DFT results

CuAl2-type Ta2Ni (I4/mcm) by LAK → volume per atom 16.1 Å³ per atom [measured: volume = 15.69 Å³/atom (diffraction)]